DFT results

Within PBEsol, LaZn5 (P6/mmm) is found to have a formation energy per atom of -0.3 eV per atom. As measured, LaZn5 (P6/mmm) has a formation enthalpy of -188 kJ/mol, or -0.325 eV per atom (give or take 0.039, at 298 K, by solution calorimetry in tin).

TiCo$_{6}$Si$_{5}$Ge (P$\bar{6}$m2, #187) was studied in PBE, where its formation energy per atom equals -0.4 eV per atom.